r²SCAN-L run on Sc4SbTe3 (Pmm2) finished: average DOS within approximately ±0.2 eV of the Fermi level = 0.623 states/eV per atom
r²SCAN+D3(BJ) run on C15H7Cl2N4O2 (P21/c), pressurized to 2 GPa finished: lattice parameter along the a axis = 6.349 Å, cell parameter along the b axis = 9.896 Å, lattice constant c = 20.25 Å, ρ = 1.850 g/cm³, average nearest-neighbor distance = 1.216 Å, shortest center-to-vertex distance in the O coordination polyhedron = 1.233 Å [experimental value: C15H7Cl2N4O2 (P21/c): a = 6.872 Å (single crystal, 293 K, single-crystal X-ray diffraction, on the paper's own axes)]